Ca4Zn3CdSi4 (space group Imm2) was studied in vdW-DF-C09 (remark: doubtful: it includes the strain energy of another functional's geometry), where its E_mix (ref. CaZnSi and CaCdSi, both P63/mmc) equals 10.40 meV atom⁻¹.

Within PBEsol, TiV₂C₂ (space group R3̄m) is found to have a C33 of 469.6 GPa, a C44 of 113.6 GPa, a Poisson's ratio from the Hill-averaged bulk and shear moduli of 0.253, a polycrystalline longitudinal elastic wave velocity v_l of 8.757 km s⁻¹, a polycrystalline shear wave velocity of 5.034 km s⁻¹ and a Debye characteristic temperature from elastic data of 763.8 K.

Within r2SCAN, SnTaF6 (space group Fm-3m) (on the lattice of FeTaF6) (remark: without LO-TO splitting) is found to have a highest-frequency Γ mode without LO–TO splitting of 782 cm⁻¹.

Within HSE06, Sr₃SiO (space group Imma) is found to have a lattice parameter a of 7.102 angstrom, a b of 10.07 angstrom, a c of 7.139 angstrom, a ρ of 3.993 g/cc, a mean nearest-neighbor separation of 2.667 angstrom and a mean interatomic distance between silicon and its 12 nearest neighbouring atoms of 3.569 angstrom.

tetragonal YNbO4 (space group I41/a) was studied in r2SCAN, where its lattice parameter a equals 5.199 angstrom, its c equals 10.98 angstrom, its ρ equals 5.502 g/cc, its mean nearest-neighbor separation equals 1.952 angstrom and its mean interatomic distance between yttrium and its 8 nearest neighbouring atoms equals 2.357 angstrom. Experimentally, it has a = 5.186, c = 11.075 Å (scheelite type) and a density of 5.7 g/cm³ (fergusonite, tetragonal, natural mineral).

InNbO₄ (space group P2/c) was studied in r2SCAN, where its bulk modulus equals 182 GPa. Experiment gives InNbO4 (P2/c) a bulk modulus of 179 GPa (powder, synchrotron X-ray diffraction under pressure).

MgCdAt₄ (space group I4₁/a) was studied in HSEsol (remark: doubtful: it includes the strain energy of another functional's geometry), where its E_mix (ref. MgAt₂ and CdAt₂, both P42/nmc) equals 0.552 meV atom⁻¹.

Pd₂SiGe₂ (space group Cm) was studied in BEEF-vdW, where its formation enthalpy equals -0.2 eV atom⁻¹.

MgRh5 (space group P-62m) was studied in HSE03, where its lowest zone-center optical phonon frequency (negative if imaginary) equals 124.8 cm⁻¹.

Ag₂S (space group Cmcm) was studied in evGW0@r²SCAN, where its calculated minimum direct band gap equals 1.933 eV. As measured, Ag2S (P21/c) has a band gap of 1.1 eV (approximate value).

SiSTe (space group R3̄m) was studied in r²SCAN+D3(BJ), where its lowest zone-center optical phonon frequency (negative if imaginary) equals 23.91 cm⁻¹.

Within GFN1-xTB (tight binding), Zr₂Se (space group P6₃/mmc) (biaxially strained by +1.5% in the (112̄0) plane, cell otherwise fixed) (remark: doubtful: it relaxed to a cell whose proportions differ from the given one's by over 8%; without LO-TO splitting) is found to have a highest-frequency Γ mode without LO–TO splitting of 142 cm⁻¹.

Within AM05, Bi₂VO₅ (space group Cmc2₁) is found to have a magnetic moment per atom of 0.1 μ_B/atom.

Within HSE06, NaCaScF₆ (space group P3) is found to have a volume of 11 Å^3/atom.

ZrAg₂In (space group F4̄3m) was studied in PET-OMAD-S (machine-learned potential), where its bulk modulus equals 102 GPa.

IrNiCu₄ (space group P4/mmm) was studied in optPBE-vdW, where its density of states within about 0.4 eV of the Fermi energy equals 0.878 states/eV per atom.

Cd₂SnSiAs₄ (space group I4̄) was studied in LDA, where its bulk modulus equals 67 GPa.

Hf₃ZrN₄ (space group P4/mmm) was studied in r2SCAN, where its volume equals 12 Å^3/atom.

Within r2SCAN, Ba4Li3AgAs4 (space group Imm2) is found to have a calculated E_g of 1.0 eV.

Within HSE06, GaAl₄N₂P₃ (space group I4̄m2) is found to have a lowest zone-center optical phonon frequency (negative if imaginary) of 95.97 cm⁻¹.

Within HISS, YRh₂Sn (space group I4/mmm) (+1.5% shear, axes [110] and [001]) is found to have a calculated E_g of 0.0 eV.

CaSe (space group F4̄3m) was studied in PBEsol, where its ε_s equals 6. As measured, CaSe (Fm-3m) has a static permittivity of 7.8.

Within B1WC, Ga₂ZnGeN₄ (space group I4̄) is found to have a calculated E_g of 2.8 eV. In the lab, Ga2ZnGeN4 (alloy, P63mc) shows a band gap of 3.02 eV.

Ba₄Cu₂AsP (space group P2/m) was studied in r2SCAN, where its lowest zone-center optical phonon frequency (negative if imaginary) equals 30.99 cm⁻¹, its κ_l,avg (300 K) equals 1.275 W/(m K) and its isotropic average of the lattice thermal conductivity tensor at 300 K in the absence of isotopic disorder equals 1.280 W/(m K).

Within MS-B86bl, SnSi₃O₈ (space group Pmmm) is found to have a volume of 9 Å^3/atom.

Within r2SCAN, LaScCu₂O₄ (space group P3̄m1) is found to have a ρ of 5.023 g/cc, a mean nearest-neighbor separation of 1.927 angstrom, a lattice parameter a of 3.549 angstrom, a c of 11.36 angstrom and a mean distance between the lanthanum site and the 6 closest atoms of 2.373 angstrom.

SnSi₂ (space group Imma) was studied in r2SCAN, where its volume equals 24 Å^3/atom.

Within r2SCAN, MgZn₆O₇ (space group R3m) is found to have a conduction-band effective mass of 0.22 m_e.

Ir₃Rh (space group Pm3̄m) was studied in r2SCAN (remark: without LO-TO splitting), where its highest-frequency Γ mode without LO–TO splitting equals 210 cm⁻¹.

YC₂ (space group Fmmm) was studied in MACE-MPA-0 (machine-learned potential), where its volume equals 14 Å^3/atom. Measurements on YC2 (I4/mmm) find a volume of 13.95 Å³/atom (diffraction).

Cu₂HgSiS₄ (space group I4̄2m) was studied in r2SCAN, where its C33 equals 101.7 GPa, its C44 equals 39.67 GPa, its Poisson's ratio from the Hill-averaged bulk and shear moduli equals 0.332, its polycrystalline longitudinal elastic wave velocity v_l equals 4.830 km s⁻¹, its polycrystalline shear wave velocity equals 2.425 km s⁻¹ and its Debye characteristic temperature from elastic data equals 302.3 K.

Within PBEsol, Cd₆S₅Se (space group Pmm2) is found to have a formation enthalpy of -0.6 eV atom⁻¹.